Simulation summary

Within DFT (PBE), the (100) surface plane of HfW (space group Cmmm) (8.3 Å slab) is found to have a density of states within about 0.2 eV of the Fermi energy of 1.229 states/eV per atom.

hcp K was studied in AM05, where its density of states within about 0.2 eV of the Fermi energy equals 0.739 states/eV per atom and its Fermi-surface average of vF equals 7.957 10⁵ m/s.

Within DFT-LDA, a (11-20) slab of CaMg (roughly 7 Å in thickness, a {110} face of the cubic parent, outermost calcium substituted with lithium) is found to have a density of states within about 0.2 eV of the Fermi energy of 0.878 states/eV per atom.

The (10-10) surface plane of ordered Sn0.5Ge0.5 (space group P6_3/mmc) (10.7 Å slab) was studied in DFT (PBE) (remark: doubtful), where its density of states within about 0.2 eV of the Fermi energy equals 0.567 states/eV per atom.

Within DFT (PBEsol), the (001) surface plane of LaNiBN (space group P4/nmm) (14.7 Å slab) is found to have a density of states within about 0.2 eV of the Fermi energy of 0.520 states/eV per atom.

Within RPBE, the (100) surface of HfWTe8 (space group P422) (19.8 Å film) is found to have a density of states within about 0.2 eV of the Fermi energy of 0.570 states/eV per atom.

WMo (space group Cmmm) was studied in rev-vdW-DF2, where its density of states within about 0.2 eV of the Fermi energy equals 0.554 states/eV per atom and its Fermi-surface average of vF equals 7.589 10⁵ m/s.

Within DFT (PBE), NbWMo (space group Fmm2) is found to have a density of states within about 0.2 eV of the Fermi energy of 0.496 states/eV per atom and a Fermi-surface average of vF of 7.768 10⁵ m/s.

Measurements on MnBi (P63/mmc) find an ordered moment of 3.5 μB (single crystal, for Mn, 300 K, single-crystal neutron diffraction). MnBi (space group P6_3/mmc) was studied in DFT-LDA, where its density of states within about 0.2 eV of the Fermi energy equals 0.574 states/eV per atom, its electron spin polarization in an energy window around EF equals -3.04 % and its largest atomic spin magnetic moment equals 3.424 μ_B.

Within DFT (PBEsol), NiAl (space group R-3m) is found to have a density of states within about 0.2 eV of the Fermi energy of 0.388 states/eV per atom and a Fermi-surface average of vF of 6.391 10⁵ m/s.

Within DFT (PBE), the (100) surface plane of TiTaGe2Si2 (space group C2) (6.4 Å slab) is found to have a density of states within about 0.2 eV of the Fermi energy of 0.538 states/eV per atom.

Within vdW-DF2, RuCuAl4 (space group R-3m) is found to have a density of states within about 0.2 eV of the Fermi energy of 0.373 states/eV per atom.

Within DFT (PBEsol), the (001) surface of MnP-type ZrTe (space group Pnma) (14.0 Å film) is found to have a density of states within about 0.2 eV of the Fermi energy of 0.831 states/eV per atom.

A 2D sheet of YCl (space group R-3m) (number of layers: 3) was studied in DFT (PBE), where its density of states within about 0.2 eV of the Fermi energy equals 1.595 states/eV per atom.

A 2D sheet of PdAs2 (space group I4/mmm) (number of layers: 3) was studied in rev-vdW-DF2 (remark: doubtful), where its density of states within about 0.2 eV of the Fermi energy equals 0.416 states/eV per atom.

Within DFT (PBE), the (10-10) surface of CoCuSn2 (space group P-3m1) (6.9 Å film) is found to have a density of states within about 0.2 eV of the Fermi energy of 0.655 states/eV per atom.